First-principles data

| formula | symmetry | system | method | remark | result | measured |
|---|---|---|---|---|---|---|
| InAs | No. 205 | - | PBE0 | - | computed smallest direct gap 0.672 eV | InAs (cubic, F-43m): band gap 0.36 eV (300 K) |
| C$_4$Si | No. 160 | +1.2% [0001] uniaxial strain | HSE06 | - | computed smallest direct gap 4.263 eV | - |
| C16H10HgN4O2 | P-1 | at 2 GPa | M06-SX | - | computed smallest direct gap 2.747 eV | - |
| SrCaMg$_4$Al$_4$N$_8$ | No. 1 | - | vdW-DF2 | - | computed smallest direct gap 2.489 eV | - |
| vacancy-ordered double perovskite Rb2PtCl6 | Fm-3m | - | GGA-PBEsol | - | computed smallest direct gap 1.794 eV | - |
| CO$_2$ | No. 62 | external pressure of 4 GPa | rVV10 | - | computed smallest direct gap 6.634 eV | - |
| monoclinic BaBiO$_3$ | No. 12 | - | rSCAN | - | computed smallest direct gap 1.087 eV | - |
| ZrI2 | R3m | - | HSE06+D3(BJ) | - | computed smallest direct gap 1.680 eV | ZrI2 (α (β-MoTe2 type), P21/m): band gap 0.1 eV (approximate, electrical) |
| BaNb$_2$O$_6$ | No. 51 | - | HSE06 | - | computed smallest direct gap 3.878 eV; median energy of the optical transitions 8.193 eV | BaNb2O6 (C2221): band gap 3.77 eV (powder, diffuse reflectance) |
| C4H5F3O3 | P-1 | at 6 GPa | r2SCAN+D3(BJ)-ATM+SOC | - | computed smallest direct gap 5.365 eV | - |
| K$_2$SiAs$_2$ | No. 72 | - | DD-r2SCANH | - | computed smallest direct gap 2.452 eV | - |
| RbIF6 | R-3m | - | HSE06 | - | computed smallest direct gap 5.072 eV; median energy of the optical transitions 9.278 eV | - |
| C$_{14}$H$_8$Se$_2$ | No. 61 | external pressure of 4 GPa | r2SCAN+D3(BJ) | - | computed smallest direct gap 2.235 eV | - |
| α-CsPbBr$_3$ | - | - | LDA (VWN) | - | computed smallest direct gap 1.528 eV | - |
| PbHg$_2$SeTe$_2$ | No. 8 | - | WC | - | computed smallest direct gap 0.895 eV | - |
| Hg$_3$SSe$_2$ | No. 156 | using the Cd$_3$SSe$_2$ cell parameters | HSE12 | - | computed smallest direct gap 0.177 eV | - |
| BeCdHgSe$_3$ | No. 156 | - | GGA-PBEsol | - | computed smallest direct gap 0.268 eV | - |
| AgIn$_2$AsS$_2$ | No. 119 | - | B3LYP | - | computed smallest direct gap 1.063 eV | - |
| CsIO3 | R3m | -2.4% biaxial strain in the (0001) plane, other dimensions held | GGA-PBEsol | doubtful: two programs disagree under PBEsol | computed smallest direct gap 2.039 eV | unstrained CsIO3 (R3m): band gap 4.2 eV (powder) |
| Rb$_2$K$_2$MgP$_2$ | No. 166 | - | HSE06 | - | computed smallest direct gap 1.289 eV | - |
| CaBi$_2$TiO$_6$ | No. 146 | external pressure of 4 GPa | TPSSh | - | computed smallest direct gap 3.942 eV | - |
| Cd$_3$Zn$_5$S$_4$Se$_4$ | No. 156 | external pressure of 6 GPa | HSE06 | - | computed smallest direct gap 1.917 eV; hole mass (harmonic mean over directions) 0.443 m_e | - |
| BiNbO$_4$ | No. 141 | - | r²SCAN | - | computed smallest direct gap 3.639 eV | BiNbO4 (P-1): band gap 3.36 eV (powder, diffuse reflectance) |
| SiI$_4$ | No. 121 | - | PBEsol+D3(BJ) | - | computed smallest direct gap 2.231 eV | - |
| Pb2ZrSnO6 | Pm | +1.5% biaxial strain in the (001) plane, other dimensions held | LDA | - | computed smallest direct gap 2.128 eV | - |
| Mg$_3$ZnTi$_2$Si$_2$O$_{12}$ | No. 1 | - | r²SCAN | - | computed smallest direct gap 3.987 eV | - |
| RhSnTe | No. 14 | - | SCAN | - | computed smallest direct gap 0.496 eV | - |
| Al4CO4 | Cmc21 | +0.5% uniaxial strain along [100] | GGA-PBEsol | - | computed smallest direct gap 3.873 eV | - |
| C$_{12}$F$_8$N$_4$S$_2$ | No. 12 | external pressure of 3 GPa | PBE0 | - | computed smallest direct gap 2.031 eV | - |
| CS$_2$ | No. 167 | external pressure of 1 GPa | LC-ωPBE | - | computed smallest direct gap 8.994 eV | - |
| Na$_2$Al$_2$As$_3$ | No. 14 | -2.4% isotropic strain within the (010) plane | HSE06 | - | computed smallest direct gap 1.925 eV; energy relative to the unstrained cell 6.795 meV/atom; mean in-plane stress, positive in tension -2.062 GPa | - |
| Cd$_4$Sn$_2$S$_3$Se$_3$ | No. 8 | using the Pb$_4$Sn$_2$S$_3$Se$_3$ cell parameters | GGA-PBEsol | doubtful: the cells may differ in a second way, such as a distortion that only some of them made, so their differences needn't come from the stated change | computed smallest direct gap 0.804 eV | - |